Computed values

1. hexagonal Co2 Ni1 Sn3 (space group #191): DFT (r2SCAN) largest atomic magnetic moment 1.13 μ_B, saturation magnetic polarisation J_s 0.00 T, magnitude of the spin polarization at the Fermi level 0.00 %, magnetic energy difference ΔE = E_other − E_FM (lowest-energy other order) -6 meV per magnetic atom
2. monoclinic Ag1 Li1 Mg2 O12 P2 Pd1 S1 (space group #15): r²SCAN+rVV10 volumetric mass density 4.22 g/cm³, E_hull (compound itself excluded from the hull) 45 meV/atom, cohesive energy 4.97 eV/atom
3. tetragonal K2 Ni1 O2 (space group #139): r²SCAN+U V/N 19.7 Å^3/atom [experiment: volume = 20.06 Å³/atom (diffraction)]
4. rhombohedral Hg1 S4 W2 (space group #155): r²SCAN+rVV10 ΔH_f -0.75 eV/atom